| crystal | space group | case | method | mean atomic volume [Å³ per atom] | experimental value |
|---|---|---|---|---|---|
| hexagonal Cs2GeIF5 | P-6, No. 174 | - | r2SCANh | 27.7 | - |
| monoclinic KCrV3O5 (potassium chromium vanadium oxide) | Pm, No. 6 | - | r2SCAN+U | 11.0 | - |
| CoFeO(AsO4) | C2/c | - | r2SCAN | 11.8 | - |
| orthorhombic LaPtGe (lanthanum platinum germanide) | Amm2, No. 38 | - | r2SCAN | 23.1 | - |
| monoclinic Ca4Ba2Br9Cl3 | Pm, No. 6 | - | PBE | 36.4 | - |
| triclinic Ca2BC3N3 | P1, No. 1 | - | r2SCAN | 16.0 | - |
| orthorhombic K3AgTe5 (potassium silver telluride) | Amm2, No. 38 | - | r2SCAN+rVV10 | 36.2 | - |
| hexagonal KBe2H5 (potassium beryllium hydride) | P6mm, No. 183 | - | r2SCAN | 10.7 | - |
| trigonal Mg2ZrI6 (magnesium zirconium iodide) | P3m1, No. 156 | - | r2SCAN+rVV10 | 32.9 | - |
| rhombohedral BeMnO3 (beryllium manganese oxide) | R-3c, No. 167 | - | r2SCAN+U | 8.3 | - |
| triclinic NaGa3Te5 (sodium gallium telluride) | P1, No. 1 | - | HSEsol | 31.8 | NaGa3Te5 (R32): volume = 30.28 Å³/atom (diffraction) |
| tetragonal NdYOs3Si3 (neodymium yttrium osmium silicide) | P4/nmm, No. 129 | spin polarisation off | r2SCAN | 18.1 | - |
| orthorhombic LaBC3 | Pbam, No. 55 | - | PBE | 11.4 | - |
| trigonal TiLaAsO6 | P312, No. 149 | - | r2SCAN | 12.7 | - |
| SeO2Cl2 | P21/c | - | r2SCAN+D4 | 21.1 | - |
| tetragonal CoMn2AsN | I4/mcm, No. 140 | - | r2SCAN | 12.5 | - |
| orthorhombic Sc2BaOF6 | Amm2, No. 38 | - | r2SCAN | 13.9 | - |
| tetragonal HgAu2Se2 (mercury gold selenide) | P4_12_12, No. 92 | - | r2SCAN+rVV10 | 25.6 | - |
| orthorhombic cesium monoxide (Cs2O) | Pnma, No. 62 | - | r2SCAN | 34.1 | Cs2O (R-3m): volume = 33.10 Å³/atom (diffraction) |
| tetragonal TaNiPt2 intermetallic | I4/mmm, No. 139 | - | r2SCAN | 14.5 | - |
| monoclinic V2O2N | Cc, No. 9 | - | r2SCAN | 9.8 | - |
| tetragonal NaRuGe4 (sodium ruthenium germanide) | I4/mcm, No. 140 | - | r2SCAN | 19.8 | - |
| LiNbO3 | P-3 | - | HSE06 | 11.6 | LiNbO3 (R3c): volume = 10.62 Å³/atom (293 K, diffraction) |
| triclinic Cd2CoFeO6 (cadmium cobalt iron oxide) | P-1, No. 2 | - | r2SCAN+U | 10.7 | - |